We ran PW91 on a free-standing 2D crystal of SnSSe (remark: doubtful) and found that its E$_{vac}$ − E$_{VBM}$ is 6.0 eV.
We ran HSE06@PBE on spinel Hf$_{3}$N$_{4}$ and found that its calculated VBM–CBM gap is 2.0 eV. Experiment gives Hf3N4 (I-43d) a band gap of 2.05 eV (soft X-ray absorption and emission spectroscopy).